DFT-PBEsol run on AuPtW (space group P4/nmm) finished: ΔE_f = -0.13 eV/atom
MACE-MPA-0 (machine-learned potential) run on VMoC (space group P3m1), (11-20) surface, 7.4 Å film finished: E_surf = 2.93 J/m^2
DFT-PBEsol run on Ba2NiSi3 (space group P-62m), Ga_Si (site 1 of 2), 1 in 18 finished: N(E) within ~0.4 eV of E_F = 0.418 states/eV per atom
DFT (r2SCAN) run on Ba2SrPd4Bi3 (space group C222), Cd substituting for Bi (5-fold site), 1 in 9 finished: cell length a = 6.915 Å, b-axis length = 6.886 Å, c lattice constant = 11.49 Å, avg. dopant–NN distance (5 neighbors) = 2.877 Å, relative change in volume per atom = -0.364 %
hybrid DFT (HSE06) run on In8P7As (space group Pmmm) finished: N(E) within ~0.4 eV of E_F = 0.366 states/eV per atom
DFT-PBEsol run on La2Pd4Al3Si (space group P-4m2), Pt substituting for Pd (site 2 of 3), 1 in 16 finished: ΔE_sub = -0.51 eV
hybrid DFT (HSE06) run on Ga4TaZn2 (space group I4/mmm) finished: N(E) within ~0.4 eV of E_F = 0.312 states/eV per atom
DFT (r2SCAN) run on Pd6SiZn (space group I4/mmm) finished: N(E) within ~0.2 eV of E_F = 0.425 states/eV per atom
HSE12 run on AsS4Y (space group P-1), 2D sheet, 1 layer finished: calculated smallest direct gap = 3.215 eV
r2SCANh run on beta-Ga2Se3 (space group Cc) finished: calculated largest energy gap near the Fermi level = 2.209 eV, calculated occupied-unoccupied gap = 2.209 eV; vs measured: band gap = 1.96 eV (β, 300 K, indirect, electroabsorption)
r2SCAN+D3(BJ) run on CuHfIrSc (space group F-43m) finished: average volume per atom = 16.7 Å^3/atom
PET-OMAD-S (machine-learned potential) run on CsCl-type CsH finished: average volume per atom = 26.0 Å^3/atom; vs measured: CsH (Fm-3m): volume = 32.40 Å³/atom (diffraction)
DFT (r2SCAN) run on Pd6SiY2 (space group R-3m) finished: ΔE_f = -0.94 eV/atom
r2SCAN+SOC run on Au6Ba2GaZn (space group R-3m), Si_Ga, 1 in 4 finished: N(E) within ~0.4 eV of E_F = 0.406 states/eV per atom
DFT (r2SCAN) run on Be2CdSe3 (space group Fdd2), (010) surface, 11.6 Å film finished: E_surf = 0.40 J/m^2
DFT (LDA) run on GeTe2 (space group I-42d), (110) surface, 20.5 Å film (remark: doubtful: the gap is so narrow that the bands may be crossed or inverted) finished: calculated smallest direct gap = 0.184 eV